LDA predicts that UGeS (I4/mmm) has a volume of 18.2 Å³ per atom. Experiment gives UGeS (P4/nmm) a volume of 20.11 Å³/atom (diffraction). PET-OMat-S (machine-learned potential) predicts that Nb₂CN (P3̄m1) (-0.75% biaxial strain parallel to (101̄0)) has a volume of 11.0 Å³ per atom. HSE gives CdZnTe₂ (P4̄m2) (ε_[110] = +3%, uniaxial) a volume of 32.3 Å³ per atom. r²SCAN gives Ba₂SnZr₃O₉ (P4/mmm) a volume of 14.7 Å³ per atom. r²SCAN predicts that TaNb2Ni2Al7 (Cm) has a volume of 15.0 Å³ per atom. GGA-PBEsol gives FeCo₂Ga₃ (P4/mmm) (+1% biaxial strain parallel to (001)) a volume of 11.6 Å³ per atom. LDA gives cubic inverse perovskite Ca₃GeO a volume of 19.5 Å³ per atom. Experiment gives it a volume of 21.14 Å³/atom (diffraction). MACE-MPA-0 (machine-learned potential) gives Ir5CoAl4 (P4/mmm) (-1% biaxial strain in the (001) plane) a volume of 13.4 Å³ per atom. PET-OMAD-S (machine-learned potential) predicts that AgIn₅ (P4/mmm) has a volume of 23.6 Å³ per atom. AM05 predicts that Sr4CaZn (P4/mmm) (-3.6% biaxial strain in the (001) plane) has a volume of 37.6 Å³ per atom. HSE gives CsRbAg₆Te₄ (C2/m) (ε_[001] = -1.6%, uniaxial) a volume of 39.7 Å³ per atom. SevenNet-l3i5 (machine-learned potential) predicts that hexagonal tricobalt nitride has a volume of 9.9 Å³ per atom. HSE gives anti-K2NiF4-type Ca₄As₂O (+1.5% biaxial strain parallel to (100)) a volume of 23.3 Å³ per atom. MS1 gives RbIBr2 (R-3m) (-1.2% uniaxial strain along [0001]) a volume of 56.5 Å³ per atom. GGA-PBEsol predicts that InAlB₂As₄ (I4̄2m) has a volume of 19.0 Å³ per atom. PET-OMat-S (machine-learned potential) gives Ag₃P₁₁ (Cm) (-3% biaxial strain parallel to (001)) a volume of 20.2 Å³ per atom. In experiments on unstrained Ag3P11 (Cm), the volume is 20.31 Å³/atom (diffraction). SCAN+rVV10 gives fluorite-type AuIn₂ (ε_[111] = -0.75%, uniaxial) a volume of 22.4 Å³ per atom. When unstrained AuIn2 (Fm-3m) is measured, the volume is 22.91 Å³/atom (diffraction). PET-OMat-S (machine-learned potential) gives BeMnS2 (I-42d) a volume of 17.8 Å³ per atom. rev-vdW-DF2 predicts that CaBiF₆ (C2/m) has a volume of 16.3 Å³ per atom. MACE-MPA-0 (machine-learned potential) gives Sc3VHf3N8 (R-3m) a volume of 11.7 Å³ per atom. PBEsol0 gives Pb₃Sn₂ZnS₆ (C2/m) a volume of 23.6 Å³ per atom. r²SCAN gives Sn₅STe₄ (R3̄m) (+1% biaxial strain parallel to (101̄0)) a volume of 31.0 Å³ per atom. OFR2 gives molybdenum monocarbide (P6₃/mmc) a volume of 11.9 Å³ per atom. GGA-PBEsol predicts that CoTi₂S₄ (C2/m) (P = 2 GPa) has a volume of 14.6 Å³ per atom.